First-principles data

Crystal & Symmetry & Functional & Result & measured \\
\hline
MoMnNi$_{6}$ & P4/mmm & r²SCAN & largest spin moment within a sphere 3.79 μB & - \\
Ti2Co2Ag & P4/mbm & r²SCAN & largest spin moment within a sphere 0.65 μB; mean spin splitting in the top 1 eV of filled states 0.042 eV; mean spin splitting in the bottom 1 eV of empty states 0.062 eV; largest spin polarisation of a current 62 % & - \\
Zr3TiCo3 & C2/m & r²SCAN & largest spin moment within a sphere 0.94 μB & - \\
Sr$_{2}$Fe$_{2}$OS$_{2}$F$_{2}$ & I4/mmm & r²SCAN & largest spin moment within a sphere 3.21 μB; best other order less best altermagnet -51 meV per magnetic atom & ordered moment = 3.3 μB (for Fe, give or take 0.1, taking the structure to be a non-collinear two-k one, at 12 to 20 K, by neutron diffraction, on a powder) \\
BaMnTcO6 & P312 & r2SCAN+U & largest spin moment within a sphere 2.64 μB & - \\
Sr$_{3}$CuTa$_{2}$O$_{9}$ & C2/m & r2SCAN+U & largest spin moment within a sphere 0.75 μB & - \\
FePO4 & Cmcm & r2SCAN+U & largest spin moment within a sphere 3.98 μB; mean spin splitting in the top 1 eV of filled states 0.031 eV; mean spin splitting in the bottom 1 eV of empty states 0.004 eV; best other order less best altermagnet 2.6 meV per magnetic atom & FePO4 (Pnma): ordered moment = 4.15 μB (for Fe, at 2 K, by neutron diffraction, on a powder) \\
Co$_{2}$FeCl$_{6}$ & Ibam & r2SCAN+U+rVV10 & largest spin moment within a sphere 3.50 μB; best other order less best altermagnet -6.9 meV per magnetic atom & - \\
Ni$_{2}$VSe$_{3}$ & P2$_{1}$/m & r2SCAN+rVV10 & largest spin moment within a sphere 0.92 μB & - \\
MnPt$_{6}$Ag & P4/mmm & r²SCAN & largest spin moment within a sphere 4.06 μB & - \\
β-NpBr$_{3}$ & - & r2SCAN+rVV10 & largest spin moment within a sphere 3.77 μB & - \\
GdAu$_{2}$In & Fm$\bar{3}$m & r²SCAN & largest spin moment within a sphere 7.08 μB & - \\